First-principles data

Formula  Space group  Case  Functional  Electron-phonon coupling λ  observed
Hf6NbN7  R-3  -  linear response in r²SCAN  1.22  -
tetragonal CNNbZr  P4/mmm, #123  spin-orbit: if heavy  linear response in r²SCAN  0.92  -
tetragonal Mo<sub>3</sub>Si<sub>3</sub>Tc<sub>2</sub>  I4/m, #87  spin-orbit: if heavy  linear response in r²SCAN  1.17  -
cubic Ho<sub>4</sub>Sb<sub>3</sub>  I-43d, #220  -  linear response in r²SCAN  0.60  -
monoclinic Nb<sub>6</sub>C<sub>5</sub>H  C2/m, #12  -  linear response in r²SCAN  0.74  -
rhombohedral Al<sub>3</sub>Ni<sub>2</sub>Si  R3m, #160  spin-orbit: if heavy  linear response in r²SCAN  0.37  -
hexagonal AlGaTm  P-6m2, #187  -  linear response in r²SCAN  0.42  -
monoclinic CoNi<sub>4</sub>Si<sub>8</sub>Zn<sub>2</sub>  C2/m, #12  -  linear response in PBEsol  0.42  -
rhombohedral B<sub>12</sub>Mo<sub>2</sub>Nb<sub>3</sub>  R-3m, #166  spin-orbit: if heavy  linear response in r²SCAN  0.55  -
orthorhombic BNV<sub>3</sub>  Cmcm, #63  -  linear response in PBEsol  0.37  -
trigonal Al<sub>3</sub>Mg  P3m1, #156  -  linear response in r²SCAN  0.50  -
trigonal HfMo<sub>5</sub>Nb<sub>6</sub>  P3m1, #156  -  linear response in r²SCAN  0.68  -
monoclinic MoScTc<sub>7</sub>Zr<sub>3</sub>  Cm, #8  -  linear response in r²SCAN  1.31  -
tetragonal Hf<sub>4</sub>N<sub>5</sub>Nb  I4/m, #87  -  linear response in PBEsol  0.72  -
cubic InOY<sub>3</sub>  Pm-3m, #221  spin-orbit: if heavy  linear response in r²SCAN  0.41  -
tetragonal Nb<sub>5</sub>Si<sub>3</sub>  I4/mcm, #140  spin-orbit: if heavy  linear response in r²SCAN  0.31  -
tetragonal LiO<sub>3</sub>Sc<sub>2</sub>  I4/mmm, #139  spin-orbit: if heavy  linear response in r²SCAN  0.46  -
PdV2Se6  C2/m  -  linear response in r²SCAN  0.65  -
Pd4Cu3H3  I4mm  spin-orbit: if heavy  linear response in r²SCAN  0.33  -
rhombohedral Na<sub>2</sub>S<sub>6</sub>Ta<sub>3</sub>  R32, #155  -  linear response in r²SCAN  0.46  -
hexagonal B<sub>4</sub>MgNa  P6/mmm, #191  spin-orbit: if heavy  linear response in r²SCAN  0.75  -
KLa2Sc2Ru2As2O5  I4/mmm  -  linear response in r²SCAN  0.20  -
monoclinic C<sub>6</sub>NbTi<sub>5</sub>  C2/m, #12  -  linear response in r²SCAN  0.33  -
hexagonal Al<sub>2</sub>Mg  P6<sub>3</sub>/mmc, #194  -  linear response in r²SCAN  0.39  -
hexagonal Hf<sub>3</sub>N<sub>6</sub>TaTi<sub>2</sub>  P-6m2, #187  -  linear response in r²SCAN  0.83  -
triclinic HfPt<sub>4</sub>TiZr<sub>2</sub>  P1, #1  -  linear response in PBEsol  0.31  -
hexagonal B<sub>2</sub>Be<sub>3</sub>CoV<sub>3</sub>  P-62m, #189  spin-orbit: if heavy  linear response in r²SCAN  0.66  -
Mo2CH  R-3m  spin-orbit: if heavy  linear response in r²SCAN  0.81  -
rhombohedral ScZr<sub>2</sub>  R-3m, #166  spin-orbit: if heavy  linear response in r²SCAN  0.99  -
L12 LaSn<sub>3</sub>  -  -  linear response in r²SCAN  1.11  electron–phonon coupling constant = 0.8 (by McMillan's formula, experimental value quoted from Toxen et al.)
VMo4GeB2  I4/mcm  -  linear response in r²SCAN  0.53  -
alpha-ThSi2-type LaSi<sub>2</sub>  -  -  linear response in r²SCAN  0.53  -